Computed values

crystal  space group  case  method  result  measured
Dy4Fe7P2  Pbam, orthorhombic  -  GGA-PBE  lattice constant a 6.909 Å; lattice constant b 17.36 Å; lattice constant c 3.630 Å  -
InAlAsSb  R3m, rhombohedral  -  GGA-PBE  lattice constant a 4.395 Å; lattice constant c 21.41 Å; density 4.708 g/cm³; mean distance to the nearest neighbour 2.585 Å; shortest distance from Al to its first shell of neighbours 2.479 Å; longest distance from Al to its first shell of neighbours 2.692 Å  -
Zn4SiGe3N8  P1  -  GGA-PBE  lattice constant a 5.469 Å; lattice constant b 5.504 Å; lattice constant c 6.402 Å; density 5.340 g/cm³; mean distance to the nearest neighbour 1.873 Å  -
CdSnO2  P4/nmm, tetragonal  at 0.5 GPa  r2SCAN+D3(BJ)  lattice constant a 4.004 Å; lattice constant c 7.837 Å; density 6.955 g/cm³; mean distance to the nearest neighbour 2.222 Å; shortest distance from Cd to its first shell of neighbours 2.206 Å; longest distance from Cd to its first shell of neighbours 2.206 Å  -
Bi-IV  Cmce  -0.5% biaxial strain in the (001) plane  GGA-PBE  lattice constant a 11.51 Å; lattice constant b 6.768 Å; lattice constant c 6.660 Å; density 10.70 g/cm³; mean distance to the nearest neighbour 3.322 Å; shortest distance from Bi to its first shell of neighbours 3.290 Å  Bi (Cmce): a = 4.53, c = 4.87 Å (film, 1 layer, 295 K, STM, on the paper's own axes); unstrained Bi (native bismuth, R-3m): density = 9.8 g/cm³
Ga2S2Se  P-3m1, trigonal  at 2 GPa  PBE+D3(BJ)  lattice constant a 3.651 Å; lattice constant c 9.366 Å; density 4.339 g/cm³; mean distance to the nearest neighbour 2.319 Å; change in volume -4.590 %  -
HfWO5  I4mm, tetragonal  at 2.5 GPa  GGA-PBE  lattice constant a 5.308 Å; lattice constant c 9.539 Å; density 5.465 g/cm³; mean distance to the nearest neighbour 1.869 Å; shortest distance from O to its first shell of neighbours 1.819 Å; longest distance from O to its first shell of neighbours 2.010 Å  -
Zr5C2N3  C2/m, monoclinic  +1.5% uniaxial strain along [100]  r²SCAN  lattice constant a 10.54 Å; lattice constant b 4.618 Å; lattice constant c 7.376 Å; density 6.887 g/cm³; mean distance to the nearest neighbour 2.300 Å; shortest distance from Zr to its first shell of neighbours 2.288 Å  -
Zn2SSe  P3m1  -0.75% uniaxial strain along [0001]  GGA-PBEsol  lattice constant a 3.888 Å; lattice constant c 6.332 Å; density 4.843 g/cm³; mean distance to the nearest neighbour 2.348 Å; shortest distance from Se to its first shell of neighbours 2.410 Å; longest distance from Se to its first shell of neighbours 2.439 Å  -
La2FeTl10  I4/mmm, tetragonal  -  GGA-PBE  lattice constant a 4.787 Å; lattice constant c 36.44 Å  -
Ga2Al2AsSb3  R3m, rhombohedral  -  r²SCAN  lattice constant a 4.266 Å; lattice constant c 41.85 Å; density 4.785 g/cm³; mean distance to the nearest neighbour 2.582 Å; shortest distance from Al to its first shell of neighbours 2.563 Å; longest distance from Al to its first shell of neighbours 2.674 Å  -
Co2ZrSi2  I4/mmm  -  GGA-PBEsol  lattice constant a 3.709 Å; lattice constant c 9.604 Å; density 6.666 g/cm³; mean distance to the nearest neighbour 2.355 Å; shortest distance from Zr to its first shell of neighbours 2.872 Å; longest distance from Zr to its first shell of neighbours 3.034 Å  -
BaPbSn2O6  Amm2, orthorhombic  -1.5% biaxial strain in the (100) plane  r²SCAN  lattice constant a 8.302 Å; lattice constant b 5.726 Å; lattice constant c 5.757 Å; density 8.228 g/cm³; mean distance to the nearest neighbour 2.158 Å; shortest distance from Pb to its first shell of neighbours 2.454 Å  -
Gd3Fe11Si4  P6/mmm, hexagonal  -  PBE+U  lattice constant a 5.158 Å; lattice constant c 11.33 Å  -
NiZnGeO4  Pnma, orthorhombic  -  PBE+U  lattice constant a 10.42 Å; lattice constant b 6.082 Å; lattice constant c 4.989 Å  -
Cd6SeSTe4  P3, trigonal  -  r²SCAN  lattice constant a 7.799 Å; lattice constant c 7.375 Å; density 5.538 g/cm³; mean distance to the nearest neighbour 2.688 Å; shortest distance from S to its first shell of neighbours 2.555 Å; longest distance from S to its first shell of neighbours 2.595 Å  -
CeFeCoGe2  I-4m2, tetragonal  +2% biaxial strain in the (001) plane  GGA-PBEsol  lattice constant a 4.078 Å; lattice constant c 9.725 Å; density 8.218 g/cm³; mean distance to the nearest neighbour 2.502 Å; shortest distance from Ce to its first shell of neighbours 3.158 Å; longest distance from Ce to its first shell of neighbours 3.173 Å  -
TiSiC2  P6_3mc, hexagonal  at 12 GPa  GGA-PBE  lattice constant a 3.184 Å; lattice constant c 10.14 Å; density 3.731 g/cm³; mean distance to the nearest neighbour 1.889 Å; shortest distance from C to its first shell of neighbours 1.852 Å; longest distance from C to its first shell of neighbours 2.076 Å  -
Sr5CoSn3O12  Cm, monoclinic  -  PBE+U  lattice constant a 10.24 Å; lattice constant b 17.63 Å; lattice constant c 3.441 Å; β of the conventional cell 90.00 °  -
Si2GeO6  C2, monoclinic  +2.25% biaxial strain in the (001) plane  GGA-PBEsol  lattice constant a 8.853 Å; lattice constant b 5.035 Å; lattice constant c 5.475 Å; density 3.059 g/cm³; mean distance to the nearest neighbour 1.650 Å; strain normal to the (001) plane -0.854 %  -
YSc2Al2N5  R3m  -  GGA-PBEsol  lattice constant a 3.114 Å; lattice constant c 38.05 Å; density 4.721 g/cm³; mean distance to the nearest neighbour 2.178 Å; shortest distance from Sc to its first shell of neighbours 2.216 Å; longest distance from Sc to its first shell of neighbours 2.223 Å  -
ordered Sn0.5Ge0.5  F-43m, cubic  -  GGA-PBE  lattice constant a 6.220 Å; density 5.280 g/cm³; mean distance to the nearest neighbour 2.694 Å  -
Cs4SnS4  P-43m, cubic  -  GGA-PBEsol  lattice constant a 6.925 Å; density 3.893 g/cm³; mean distance to the nearest neighbour 2.888 Å; shortest distance from Cs to its first shell of neighbours 3.481 Å; longest distance from Cs to its first shell of neighbours 3.628 Å  -
ZnCo2O4  Fd-3m  -  PBE+U  lattice constant a 8.152 Å  a = 8.06 Å (spinel)
InSc3O6  R3, rhombohedral  -2% biaxial strain in the (0001) plane  GGA-PBE  lattice constant a 5.309 Å; lattice constant c 14.78 Å; density 4.772 g/cm³; mean distance to the nearest neighbour 2.064 Å; shortest distance from Sc to its first shell of neighbours 2.050 Å; longest distance from Sc to its first shell of neighbours 2.210 Å  -
TaNbCN  Cm, monoclinic  -2.4% uniaxial strain along [100]  GGA-PBE  lattice constant a 7.557 Å; lattice constant b 3.020 Å; lattice constant c 5.163 Å; density 11.19 g/cm³; mean distance to the nearest neighbour 2.196 Å; shortest distance from Nb to its first shell of neighbours 2.216 Å  -
GaB3N2P2  Amm2, orthorhombic  at 3 GPa  GGA-PBEsol  lattice constant a 3.050 Å; lattice constant b 6.071 Å; lattice constant c 8.779 Å; density 3.925 g/cm³; mean distance to the nearest neighbour 1.762 Å; shortest distance from N to its first shell of neighbours 1.617 Å  -
ordered Ge1.5Si1.5N4  P-6, hexagonal  -  GGA-PBEsol  lattice constant a 7.833 Å; lattice constant c 2.994 Å; density 4.323 g/cm³; mean distance to the nearest neighbour 1.766 Å; shortest distance from Si to its first shell of neighbours 1.736 Å; longest distance from Si to its first shell of neighbours 1.756 Å  -
ordered Sc0.5In0.5N  R-3m, rhombohedral  -1.2% biaxial strain in the (0001) plane  GGA-PBEsol  lattice constant a 3.207 Å; lattice constant c 15.65 Å; density 6.712 g/cm³; mean distance to the nearest neighbour 2.246 Å; shortest distance from In to its first shell of neighbours 2.303 Å; longest distance from In to its first shell of neighbours 2.303 Å  -
Cs2BaZrS4  P-3m1  at 2 GPa  GGA-PBE  lattice constant a 4.026 Å; lattice constant c 16.75 Å; density 4.397 g/cm³; mean distance to the nearest neighbour 2.965 Å; shortest distance from Zr to its first shell of neighbours 2.676 Å; longest distance from Zr to its first shell of neighbours 2.676 Å  -
CaBe2Ge2  P4/nmm, tetragonal  -  DFT-LDA  lattice constant a 3.943 Å; lattice constant c 9.659 Å; density 4.497 g/cm³; mean distance to the nearest neighbour 2.439 Å  a = 4.02, c = 9.92 Å (diffraction), density = 4.21 g/cm³ (CaBe2Ge2 type, X-ray diffraction)
ordered PbS0.5Se0.5  -  two-dimensional (2D) nanosheet, -1% uniaxial strain in its plane, at right angles to a shortest lattice vector  GGA-PBE  lattice constant a 4.348 Å; lattice constant b 4.331 Å; mean distance to the nearest neighbour 2.761 Å; height between the outermost atoms 2.814 Å; shortest distance from S to its first shell of neighbours 2.704 Å; longest distance from S to its first shell of neighbours 3.212 Å  -